DFT results

At the DFT-PBE level, MnO2 in P42nm shows a volume per atom of 9.4 Å³/atom. Experiment gives MnO2 (P42/mnm) a volume of 9.30 Å³/atom (diffraction). At the SevenNet-l3i5 (machine-learned potential) level, cubic barium zirconate in Pm-3m (Amm2 symmetry before relaxation) shows a volume per atom of 15.4 Å³/atom. Experimentally, BaZrO3 (Pm-3m) has a volume of 14.73 Å³/atom (diffraction). According to DFT-PBEsol, Pd2CoFe3 in P3m1 (remark: doubtful: the run may have ended in a false, metastable or unconverged electronic or spin state) has a volume per atom of 12.2 Å³/atom. At the EAM (force field) level, Mo2WTa3 in Amm2 (-2.25% uniaxial strain parallel to [010]) shows a volume per atom of 16.6 Å³/atom.